Simulation summary

PBEsol run on InN finished: volume = 15 Å³/atom; vs measured: volume 15.39 Å³/atom (diffraction)
PBEsol run on ZrO₂ (space group P4₂/nmc), -1.6% biaxial strain in the (001) plane finished: volume = 11 Å³/atom; vs measured: unstrained ZrO2 (P42/nmc): volume 11.16 Å³/atom (diffraction)
PET-MAD-S 1.6 (machine-learned potential) run on Bi (space group Pmma), started as P2/m (remark: doubtful) finished: volume = 34 Å³/atom; vs measured: Bi (R-3m): volume 35.38 Å³/atom (diffraction)
LDA run on Sb₂Se₂Te (space group R3̄m) finished: volume = 27 Å³/atom; vs measured: Sb2Se2Te (R3m): volume 28.79 Å³/atom (diffraction)
PBE run on TiWC (space group Pna2₁) finished: volume = 13 Å³/atom
PBE+D3(BJ) run on HfSSe (space group P3̄m1), at 8 GPa finished: volume = 20 Å³/atom
SCAN run on SnGeSi (space group Pmm2), -0.75% uniaxial strain along [001] finished: volume = 25 Å³/atom
PBEsol run on LaRh3B (space group Pm-3m) finished: volume = 15 Å³/atom; vs measured: volume 15.27 Å³/atom (diffraction)